{"compound": "CMo2", "space_group": "P-3m1", "system": "-0.75% biaxial strain in the (10-10) plane", "method": "mBEEF", "average volume per atom [Å³ per atom]": 12.2}
{"compound": "niobium monosulfide", "space_group": "P-6m2", "method": "HSE", "average volume per atom [Å³ per atom]": 15.3, "measured": "volume = 15.55 Å³/atom (diffraction)"}
{"compound": "Pb2MgSnSe4", "space_group": "P2/m", "system": "+2.25% uniaxial strain along [010]", "method": "HISS", "calculated bandgap [eV]": 0.24}
{"compound": "CsK3H4", "space_group": "I4/mmm", "system": "at 3 GPa", "method": "DD-r2SCANH", "calculated bandgap [eV]": 4.97}
{"compound": "SrCdAg5", "space_group": "I-4m2", "method": "r²SCAN", "remark": "without LO-TO splitting", "highest-frequency Γ mode without LO–TO splitting [1/cm]": 182}
{"compound": "CaSiTeO6", "space_group": "P312", "method": "optPBE-vdW", "C33 [GPa]": 139.8, "C44 [GPa]": 50.39, "Poisson's ratio (Hill)": 0.268, "longitudinal acoustic velocity (polycrystalline average) [km/s]": 6.837, "transverse sound velocity vt of the polycrystalline aggregate [km/s]": 3.851, "Debye temperature derived from elastic moduli [K]": 553.8}
{"compound": "Mo2ZrCN2", "space_group": "P3m1", "method": "GGA-PBEsol", "density of states within about 0.2 eV of the Fermi energy [states/eV per atom]": 0.492, "Hill shear modulus [GPa]": 115.1, "polycrystalline Young's modulus (Hill) [GPa]": 307.1, "C11 [GPa]": 493.2, "C12 [GPa]": 195.8, "C13 [GPa]": 241.7}
{"compound": "Fe4Co5", "space_group": "I4/mmm", "system": "on the lattice of Fe4Pd5", "method": "r²SCAN", "density of states within about 0.2 eV of the Fermi energy [states/eV per atom]": 0.809, "near-EF spin polarization [%]": -62.39, "maximum site-projected spin moment [μ_B]": 3.206}
{"compound": "Co2Ni", "space_group": "P-3m1", "method": "PET-OMat-S (machine-learned potential)", "maximum zone-centre vibrational frequency of the computational cell [1/cm]": 265.3}
{"compound": "BaPb2F6", "space_group": "Immm", "method": "HSE06+BSE", "binding energy Eb of the lowest-energy direct exciton [eV]": 1.075, "spectral position of the lowest-energy bright exciton [eV]": 5.196, "RI at 589 nm (incl. excitons)": 1.878}
{"compound": "iron monoboride", "space_group": "P-6m2", "system": "+1.5% biaxial strain in the (11-20) plane", "method": "MS-PBEl", "density of states within about 0.2 eV of the Fermi energy [states/eV per atom]": 0.417, "mean Fermi velocity ⟨vF⟩ [10⁵ m/s]": 3.789, "strain energy per atom [meV per atom]": 6.866, "average in-plane stress (tensile positive) [GPa]": 9.144}
{"compound": "Ca2SbI", "space_group": "R-3m", "method": "r²SCAN", "calculated Eg^dir [eV]": 1.916}
{"compound": "NaClF", "space_group": "I4/mmm", "method": "r²SCAN", "calculated bandgap [eV]": 2.31}
{"compound": "CaMg2Ag2", "space_group": "I4/mmm", "system": "-1% biaxial strain in the (100) plane", "method": "r²SCAN", "average volume per atom [Å³ per atom]": 23.1}
{"compound": "cubic magnesium peroxide", "system": "-1.5% uniaxial strain along [001]", "method": "HSE", "minimum optical phonon frequency ω_min at the Γ point (imaginary modes negative) [1/cm]": 226.0}
{"compound": "AgIn5", "space_group": "P4/mmm", "method": "GGA-PBEsol", "heat of formation [eV atom⁻¹]": 0.00}